First-principles data

A neutral Se-on-Ag antisite in Na4Ag4SeSTe2 in I4mm (24-atom cell) was studied in r²SCAN, where its theoretical ε(lowest unoccupied) − ε(highest occupied) equals 0.000 eV.
IrRuSe4 in #14 was studied in GGA-PBEsol (remark: doubtful), where its DOS near E_F (about ±0.4 eV) equals 0.476 states/eV per atom.
Within GGA-PBE, InAl4P3As2 (010) in #8 (4.0-Å-thick slab) is found to have a theoretical direct band gap of 2.151 eV.
A neutral N vacancy (next to 3 Si) in GeSi5N8 in I-4 (28-atom cell) was studied in GGA-PBEsol, where its theoretical ε(lowest unoccupied) − ε(highest occupied) equals 0.000 eV.
CoCuSi4 in #166 was studied in GGA-PBEsol, where its cell volume per atom equals 13.5 Å3/atom.
Within GGA-PBEsol, Cs2FI (11-20) in #166 (4.8-Å-thick slab) is found to have a valence band maximum below the vacuum level of 4.75 eV.
The (11-20) surface of AuInTe2 in P3m1 (6.8 Å film) was studied in MACE-MPA-0 (machine-learned potential), where its surface energy equals 0.19 J m⁻².
Within DFT-LDA, a neutral Cd-on-Pb antisite (site 2 of 2) in PbCdSe2 in P3m1 (32-atom cell) is found to have a theoretical largest energy gap near the Fermi level of 0.667 eV and a theoretical ε(lowest unoccupied) − ε(highest occupied) of 0.667 eV.
Within GGA-PBE, P-site As (next to 4 Ga) in Ga2AlB2P5 in #8 (site fraction 1/15) is found to have a lattice constant a of 6.296 angstrom, a b lattice parameter of 3.636 angstrom, a lattice parameter c of 15.21 angstrom, a mean dopant–neighbour distance over the 4 closest atoms of 2.376 angstrom and a relative change in mean atomic volume of 0.970 %.
ZrPdTe4 in #12 was studied in GGA-PBEsol, where its avg. distance from Pd to its 6 NNs equals 2.761 angstrom and its avg. distance from Zr to its 6 NNs equals 2.859 angstrom.
Ge substituting for Si (site 1 of 2) in NaSi in C2/c (1 in 16) was studied in HSE06@PBE, where its theoretical ε(lowest unoccupied) − ε(highest occupied) equals 1.658 eV.
The (010) surface of CoFe in Cmmm (8.1 Å film) was studied in GGA-PBE, where its surface energy equals 2.27 J m⁻².
Within PET-OMAD-S (machine-learned potential), MgZn2SeTe2 (100) in #44 (6.4-Å-thick slab) is found to have a surface energy of 0.34 J m⁻².
In3GaP3As in #6 was studied in GGA-PBE, where its avg. distance from In to its 4 NNs equals 2.588 angstrom and its avg. distance from Ga to its 4 NNs equals 2.473 angstrom.
In experiments on Ag (Fm-3m), the mean surface energy is 1.14 J/m² (crystal-vapor). Within EAM (force field), the (001) surface of Ag (metallic silver) (4.1-Å-thick slab) is found to have a surface energy of 0.70 J m⁻².
Within GGA-PBEsol, a (11-20) film of CaAlSi (about 10 Å thick (on the ordered crystal's own axes)) is found to have a DOS near E_F (about ±0.2 eV) of 0.472 states/eV per atom.
Experimentally, SiO2 (amorphous) has an electron affinity of 0.9 eV (300 K, approximate). Within HSE06@PBE, α-quartz silicon(IV) oxide (0001) (7.3-Å-thick slab) is found to have an EA of 4.34 eV.
Within GGA-PBE, a sheet of HfVS4 in #10 (1 monolayer) is found to have a net spin moment of 0.17 μB/atom.
A sheet of 2H-gallium monosulfide (1 monolayer) was studied in PBE+D3(BJ), where its E_f equals -0.68 eV atom⁻¹.
Within PBE+SOC, a sheet of NbWS2Se2 (in-plane strain ε_xx = ε_yy = +1.6%) (remark: doubtful) is found to have a vacuum work function of 5.44 eV.
Measurements on GeSe (orthorhombic (GeS-type, Pnma)) find an ionisation energy of 5.47 eV (photoemission). Within DFT-LDA, a sheet of orthorhombic germanium(II) selenide (1 monolayer) is found to have a valence band maximum below the vacuum level of 4.74 eV.
LaB5C in #99 was studied in GGA-PBE, where its bulk elastic modulus equals 189 GPa.
Experiment gives bulk CdTe (zinc blende, F-43m) a band gap of 1.5 eV. Within HSE06@PBE, the (110) surface of CdTe (cadmium(II) telluride) (4.7-Å-thick slab) is found to have a theoretical direct band gap of 2.631 eV.
Sn9Pb3O16 in C222 was studied in optB86b-vdW (remark: doubtful: it includes the strain energy of another functional's geometry), where its E_f equals -1.39 eV atom⁻¹.
TiZrCN (110) in #123 (9.0-Å-thick slab) was studied in DFT-LDA, where its vacuum work function equals 3.50 eV.
A sheet of WMoS4 in Cm (1 layer) was studied in MACE-MPA-0+D3(BJ) (machine-learned potential), where its E_f equals -0.88 eV atom⁻¹.
When Co2B (I4/mcm) is measured, the saturation moment per atom is 0.507 μB (Al2Cu type, bulk magnetic measurements). Within DFT-LDA, Co2B (dicobalt boride) in #140 is found to have a net spin moment of 0.74 μB/atom.
TaRu2Al in P4/mmm was studied in PET-OMAD-S (machine-learned potential), where its E_f equals -0.66 eV atom⁻¹.
Measurements on Fe (Im-3m) find an ordered moment of 2.175 μB (α, for Fe, 300 K, spin moment). bcc elemental iron in #229 was studied in LAK, where its DOS near E_F (about ±0.4 eV) equals 0.720 states/eV per atom, its electron spin polarization in an energy window around E_F equals -68.41 % and its largest single-site spin moment (m_max) equals 2.901 μ_B.
Within MACE-MPA-0 (machine-learned potential), CdHgSSe in #156 is found to have a Hill shear modulus of 12.83 GPa, an E_Hill of 35.02 GPa, an elastic tensor component C11 of 60.04 GPa, an elastic tensor component C12 of 37.16 GPa, an elastic tensor component C13 of 29.89 GPa and an elastic tensor component C33 of 73.61 GPa.
Within DFT-LDA, KTiPBr (11-20) in #160 (7.5-Å-thick slab) (remark: doubtful: the cells may differ in a second way, such as a distortion that only some of them made, so their differences needn't come from the stated change) is found to have a valence band maximum below the vacuum level of 2.74 eV.
A neutral Te vacancy defect in a sheet of HfSTe (+2.4% in-plane biaxial strain, 36-atom supercell) was studied in GGA-PBE (remark: doubtful), where its vacuum work function equals 4.45 eV.